As measured, V2O5 (Pmmn) has a formation enthalpy of -1600 kJ/mol (298 K). With r2SCAN+rVV10, we obtain for V2O5 [P321] a formation energy of -2.41 eV per atom. Calculations on Zr3Se4 [Cmmm] with PBEsol yield a formation energy of -1.37 eV per atom. In the lab, LaMg (Pm-3m) shows a formation enthalpy of -24.3 kJ/mol (β-brass type, 292 K). With r2SCAN, we obtain for CsCl-type LaMg a formation energy of -0.13 eV per atom. With r2SCAN+rVV10, we obtain for NaPdIn<sub>2</sub> [P4/mmm] a formation energy of -0.23 eV per atom. Calculations on CaZnSn<sub>2</sub>P<sub>4</sub> [I-4] with r2SCAN yield a formation energy of -0.36 eV per atom. With r2SCAN, we obtain for Mg2CdZn3 [P63/mmc] a formation energy of -0.11 eV per atom. With r2SCAN+D4, we obtain for α-Li<sub>3</sub>Sb a formation energy of -0.60 eV per atom. With r2SCAN+rVV10, we obtain for NaInTe<sub>2</sub> [Pna2<sub>1</sub>] a formation energy of -0.70 eV per atom. As measured, Na2SiO3 (Cmc21) has a formation enthalpy of -1518 kJ/mol (orthorhombic, 298 K). Calculations on Na<sub>2</sub>SiO<sub>3</sub> [Cmc2<sub>1</sub>] with r2SCAN+rVV10 yield a formation energy of -2.58 eV per atom. Calculations on AcZnGaH [P3m1] with r2SCAN yield a formation energy of -0.52 eV per atom. With r2SCAN, we obtain for CeNi<sub>2</sub> [Fd-3m] a formation energy of -0.31 eV per atom. In the lab, NdB4 (P4/mbm) shows a formation enthalpy of -266 kJ/mol, or -0.552 eV per atom (give or take 0.016, at 298 K). With r2SCAN+rVV10, we obtain for NdB<sub>4</sub> [P4/mbm] a formation energy of -0.65 eV per atom.